Simulation summary

compound & space group & case & experimental value & method & remark & result \\
\hline
Hf3B2N2 & R-3m & spin-orbit: if heavy & - & the bands' velocities (r2SCAN, with PBEsol's spin-orbit correction) & - & plasma energy in r2SCAN, with any correction for spin-orbit coupling 5.27 eV \\
PoS2 & R-3m & (0001) surface & - & r2SCAN+D4 & - & ionization potential 6.66 eV \\
LaLuWB6 & Pbam & (130) surface & - & DFT-r2SCAN & - & surface energy 2.23 J/m² \\
Cs6BaPb8O12 & R3 & temperature: 300 & - & Boltzmann equation in PET-MAD, on a structure that the potential relaxed and DFT didn't & - & mean lattice thermal conductivity at 300 K by the Boltzmann equation in a learned potential 0.50 W/(m K); lattice thermal conductivity in its best direction at 300 K by the Boltzmann equation in a learned potential 0.51 W/(m K); lattice thermal conductivity in its worst direction at 300 K by the Boltzmann equation in a learned potential 0.47 W/(m K); ratio of the best direction's lattice thermal conductivity to the worst's at 300 K by the Boltzmann equation in a learned potential 1.09; mean lattice thermal conductivity with one isotope of each element at 300 K by the Boltzmann equation in a learned potential 0.50 W/(m K); mean width of the phonons, as a share of their frequency, at 300 K by the Boltzmann equation in a learned potential 7.67 % \\
MgZnBe2S4 & I-4 & - & - & r2SCAN+rVV10 & - & computed band gap 3.51 eV \\
Li4Pd & C2/m & - & - & DFT-r2SCAN & - & volume 16.4 Å³ per atom \\
Re2PS4I2 & P-1 & - & - & DFT-HSE06 & - & computed band gap 1.92 eV \\
CaLaAgSb2 & Cmc2_1 & - & - & DFT-r2SCAN & - & net moment 0.00 μB per atom \\
Mg4Ni6Ge2AsO16 & R3m & - & - & r2SCAN+U & the magnetic order is undecided & net moment 0.03 μB per atom \\
Ga8As7N & F-43m & - & - & Meep, on r2SCAN & - & wire-grid extinction ratio at 365 nm 25.2 dB; wire-grid transmittance at 365 nm 65 % \\
SbO2 & Pbcn & - & SbO2 (cervantite, Pna21): density 6.64 g/cm³ (synthetic); SbO2 (phase not stated): cohesive energy 4.1853 eV per atom (0 K) & r2SCAN+rVV10 & - & density 6.41 g/cm³; energy above competing phases 273 meV/atom; cohesive energy 4.13 eV/atom; states at Fermi level 0.18 per eV per atom \\
dolomite-type SrSn(BO3)2 & - & - & - & DFT-r2SCAN & - & net moment 0.00 μB per atom \\
Li4IrCu & P6/mmm & - & - & DFT-r2SCAN & - & volume 13.0 Å³ per atom \\
A15 Nb3Si & Pm-3n & - & Nb3Si (Pm-3m): volume 18.79 Å³/atom (diffraction) & DFT-r2SCAN & - & volume 16.6 Å³ per atom \\
Lu4Ti3O12 & P-1 & - & - & DFT-r2SCAN & - & shear modulus 92.6 GPa; Young's modulus 239 GPa \\
NaGa2As2 (01-12) surface & R-3m & - & - & DFT-r2SCAN & - & surface energy 0.33 J/m² \\
Tl2CdSiTe4 & I-42m & - & - & r2SCAN+rVV10 & - & net moment 0.00 μB per atom \\
ordered Ge0.25Si0.75 (201) surface & Pna2_1 & - & - & DFT-r2SCAN & - & surface energy 1.37 J/m² \\
CoCr(BO3)2 & P2/c & - & - & r2SCAN+U & without scattering by spins & lattice thermal conductivity along a at 300 K by the Boltzmann equation in r2SCAN+U 39.20 W/(m K); lattice thermal conductivity along b at 300 K by the Boltzmann equation in r2SCAN+U 41.12 W/(m K); lattice thermal conductivity along c at 300 K by the Boltzmann equation in r2SCAN+U 34.81 W/(m K); lattice thermal conductivity in its best direction at 300 K by the Boltzmann equation in r2SCAN+U 41.12 W/(m K); mean lattice thermal conductivity with one isotope of each element at 300 K by the Boltzmann equation in r2SCAN+U 38.68 W/(m K) \\
InGa2N3 & Cmc2_1 & - & - & r2SCANh & - & net moment 0.00 μB per atom \\
MgAl2TiN4 & Pmn2_1 & - & - & DFT-r2SCAN & - & static permittivity 10.2 \\
Zn5Ga12O2N14 (410) surface & Pm & - & - & DFT-r2SCAN & - & surface energy 1.58 J/m² \\
RhBe2 & I4/mmm & - & RhBe2 (phase not stated): density 6.775 g/cm³ (X-ray density) & DFT-r2SCAN & - & density 6.79 g/cm³; energy above competing phases 53 meV/atom; cohesive energy 4.88 eV/atom; states at Fermi level 0.19 per eV per atom \\
Sr3Hg3Sb4 & P2_1/m & - & - & DFT-r2SCAN & - & net moment 0.00 μB per atom \\